Simulation summary

Mg3Zn3W2N8 (space group Pm) was studied in SevenNet-l3i5 (machine-learned potential), where its formation energy equals -0.60 eV/atom.
gamma-aluminium hydride (-1% strain applied along the [100] axis) was studied in DFT (PBEsol), where its volume equals 9.5 Å³/atom. When unstrained AlH3 (Pnnm) is measured, the volume is 9.52 Å³/atom (293 K, diffraction).
Within DFT (PBEsol), CaSrZr2O6 (calcium strontium zirconium oxide) (space group P4/mmm) is found to have a calculated band gap of 3.30 eV.
Within PW91, the Y-Fe compound YFe5 (space group P6/mmm) (-2% isotropic strain within the (0001) plane) is found to have a net magnetic moment of 1.43 μB/atom.
VGeSi (space group Fdd2) was studied in AM05, where its formation energy equals -0.39 eV/atom.
CGeSi10 (space group Cm) was studied in r2SCAN meta-GGA, where its density equals 2.735 g/cm³, its mean distance to the nearest neighbour equals 2.214 Å, its lattice constant a equals 13.93 Å, its lattice constant b equals 3.711 Å, its lattice constant c equals 8.940 Å and its β of the conventional cell equals 106.3 °.
Within HSE06 hybrid DFT, AlBNP (space group P-6m2) (at the lattice parameters of AlBNAs) is found to have a calculated band gap of 0.51 eV.
Pb2SSe (space group R-3m) was studied in DFT-LDA (remark: doubtful: it includes the strain energy of another functional's geometry), where its formation energy equals -0.55 eV/atom.
Within WC, HgCd2SeTe2 (space group I-4m2) is found to have a volume of 31.7 Å³/atom.
eta-Cu2In was studied in DFT (PBEsol) (remark: doubtful: it includes the strain energy of another functional's geometry), where its formation energy equals 0.09 eV/atom. As measured, it has a formation enthalpy of -24 kJ/mol (η).
Within DFT (PBE), Ru4Ge3Si (space group R3) is found to have an elastic constant C44 of 71.94 GPa.
Within GW (G₀W₀@PBE), InGaP2 (space group P3m1) (+1% uniaxial strain along [11-20]) is found to have a calculated smallest direct gap of 1.280 eV. When unstrained InGaP2 (alloy, F-43m) is measured, the band gap is 1.9 eV (295 K).
L12 ScIr3 (space group Pm-3m) was studied in DFT (PBE), where its lowest optical phonon at the zone centre (negative if imaginary) equals 119.1 cm⁻¹.
Within DFT (PBEsol), CeVO3 (cerium(III) vanadium(III) oxide) (space group Pm-3m) is found to have a density of states within about 0.2 eV of the Fermi level of 1.546 states/eV per atom and a spin polarisation near the Fermi level of 71.73 %.
Within MACE-MPA-0 (machine-learned potential), Sr2TiNbO6 (strontium titanium niobium oxide) (space group P4/mmm) (remark: without LO-TO splitting) is found to have a highest zone-center phonon frequency of 562 cm-1.
Within DFT (PBEsol), TaNbCN (space group P3m1) (+1.2% isotropic strain within the (0001) plane) is found to have a density of states within about 0.2 eV of the Fermi level of 0.426 states/eV per atom, a mean Fermi velocity of 4.587 10⁵ m/s, an energy relative to the unstrained cell of 6.452 meV/atom and a mean in-plane stress, positive in tension of 7.951 GPa.
ordered Ge0.75Si0.25 (space group P-6m2) (+2% [0001] uniaxial strain, lateral dimensions fixed) was studied in DFT (PBEsol), where its energy relative to the unstrained cell equals 4.502 meV/atom and its uniaxial stress, positive in tension equals 3.283 GPa.
Within LAK, InGaAsSb (space group Pmm2) (+3% isotropic strain within the (001) plane) is found to have a volume of 31.3 Å³/atom.
Within DFT (PBEsol), Ta3MoSe8 (tantalum molybdenum selenide) (space group Immm) (at 20 gigapascals) is found to have a density of states within about 0.4 eV of the Fermi level of 0.547 states/eV per atom.
Within PET-OMat-S (machine-learned potential), the Mn-Fe-Pd compound MnFePd2 (space group P4/mmm) (remark: not the ground state) is found to have a formation energy of -0.10 eV/atom.
Within r2SCAN+rVV10, a 2D form of ordered SnS0.75Se0.25 (remark: doubtful) is found to have an electron affinity of 3.29 eV.
Th2Sb2SeO (space group P21/m) (at 3 GPa) was studied in DFT (PBEsol), where its density of states within about 0.4 eV of the Fermi level equals 0.495 states/eV per atom.
TiIr3O8 (titanium iridium oxide) (space group P2/m) was studied in DFT-LDA, where its formation energy equals -1.73 eV/atom.
NiAs2O6 (space group P-31m) (+2% isotropic strain within the (0001) plane) was studied in PW91, where its largest spin moment on one atom equals 1.638 μB. Measurements on unstrained NiAs2O6 (P-31m) find an ordered moment of 2.11 μB (for Ni, neutron powder diffraction).